Calculated properties

rev-vdW-DF2 predicts that cotunnite-type stannous chloride has a volume of 25.9 Å^3/atom. Experiment gives SnCl2 (Pnma) a volume of 26.49 Å³/atom (diffraction).
DFT-PBEsol gives hcp Ta (P63/mmc) a volume of 18.1 Å^3/atom. As measured, Ta (P-421m) has a volume of 18.44 Å³/atom (295 K, diffraction).
DFT-r2SCAN predicts that orthorhombic HfTaN2 (Amm2) (+2% uniaxial strain along [001]) has a theoretical energy band gap of 0.00 eV.
DFT-r2SCAN predicts that Zr2CSe MAX phase has a D(E) averaged from about 0.2 eV below to about 0.2 eV above E_F of 0.194 states/eV per atom.
DFT-PBEsol predicts that osbornite (titanium nitride) (-3% uniaxial strain along [001]) has a crystallographic density D_x of 5.633 g/cm³, a mean nearest-neighbour (NN) spacing of 2.040 Å, a minimum distance from Ti to its nearest neighbors of 2.040 Å, a distance from Ti to its farthest first-shell neighbor of 2.114 Å and an average transverse strain of 0.528 %. As measured, unstrained TiN (Fm-3m) has a density of 5.39 g/cm³.
SevenNet-0 (machine-learned potential) predicts that monoclinic Ag2CoSn (Pm) (remark: doubtful: it relaxed to a cell whose proportions differ from the given one's by over 8%; without LO-TO splitting) has a maximum zone-center phonon frequency (no LO-TO splitting) of 186 cm-1.
DFT-PBE predicts that orthorhombic MoAg (Cmmm) (-2.4% biaxial strain in the (100) plane) has a volume of 16.3 Å^3/atom.
DFT-PBE gives a two-dimensional (2D) nanosheet of TiZrPTe2 (+4.8% uniaxial strain in its plane, at right angles to a shortest lattice vector) a D(E) averaged from about 0.2 eV below to about 0.2 eV above E_F of 0.461 states/eV per atom, an elastic strain energy of 17.20 meV per atom and a uniaxial stress (tension positive) of 4.671 N/m.
DFT-PBEsol gives monoclinic Hf2Ti3NbN6 (C2/m) a formation energy of -1.83 eV atom⁻¹.
HSE06@PBE predicts that orthorhombic tantalum pentoxide (Ta2O5) (Pbam) has a theoretical energy band gap of 4.77 eV. Experimentally, Ta2O5 (phase not stated) has a band gap of 4.0 eV.
DFT-r2SCAN predicts that trigonal lanthanum titanium trioxide (LaTiO3) (P3m1) has a magnetic moment of 0.20 μB/atom. When LaTiO3 (phase not stated) is measured, the saturation moment per atom is 0.0014 μB (polycrystal, 4.2 K, weak ferromagnet, approximate value).
DFT-PBE predicts that monoclinic ordered Si0.5Ge0.5 (Pm) (remark: doubtful: the gap is so narrow that the bands may be inverted) has an effective mass of electrons of 0.14 m_0.
LAK gives PtAgCuAl (Pmmm) (+0.8% uniaxial strain along [010]) a D(E) averaged from about 0.2 eV below to about 0.2 eV above E_F of 0.328 states/eV per atom and a mean carrier speed at the Fermi energy of 8.027 10⁵ m/s.
DFT-r2SCAN gives Ge (P63/mmc) a D(E) averaged from about 0.2 eV below to about 0.2 eV above E_F of 0.434 states/eV per atom.
DFT-PBEsol predicts that tetragonal AuCuP (P4/nmm) has a crystallographic density D_x of 10.38 g/cm³, a mean nearest-neighbour (NN) spacing of 2.348 Å, a lattice parameter a of 4.055 Å, a cell length c of 5.673 Å and a mean first-shell distance ⟨R⟩ for the P site of 2.210 Å.
DFT-r2SCAN gives monoclinic V4InO10 (C2/m) a magnetic moment of 0.07 μB/atom.
PET-OMat-S (machine-learned potential) gives Ca2HfVO6 (P4/mmm) (remark: without LO-TO splitting) a maximum zone-center phonon frequency (no LO-TO splitting) of 849 cm-1.
DFT (LDA) gives trigonal Rb2PtC2 (P-3m1) (remark: doubtful) a hole effective mass m_h* harmonically averaged over directions of 0.302 m_0.
DFT-r2SCAN predicts that spinel cadmium chromium sulfide (spins ferromagnetic) has a lattice parameter a of 10.28 Å, a crystallographic density D_x of 4.210 g/cm³ and a mean nearest-neighbour (NN) spacing of 2.435 Å. In the lab, CdCr2S4 (spinel, Fd-3m) shows a density of 4.243 g/cm³ (298 K). In the lab, CdCr2S4 (Fd-3m) shows a = 10.217 Å (diffraction).
PET-MAD-S 1.6+D3(BJ) (machine-learned potential) gives In4TeSeS2 (P3m1) a formation energy of -0.63 eV atom⁻¹.
BLYP predicts that trigonal Pd2CoAl (P3m1) (at 2.5 GPa) has a D(E) averaged from about 0.2 eV below to about 0.2 eV above E_F of 0.864 states/eV per atom, a mean carrier speed at the Fermi energy of 3.085 10⁵ m/s, a near-E_F spin polarization of -45.72 % and a largest single-site spin moment (m_max) of 1.147 μ_B.
MACE-MPA-0 (machine-learned potential) gives tetragonal hafnium disulfide (HfS2) (P42/nmc) a volume of 20.6 Å^3/atom.
rev-vdW-DF2 gives Ga4Se3S (Cm) an effective mass of electrons of 0.12 m_0.
SevenNet-l3i5 (machine-learned potential) gives rhombohedral In4Ga3As7 (R3m) (R3m order with 43% unlike pairs) a formation energy of -0.26 eV atom⁻¹.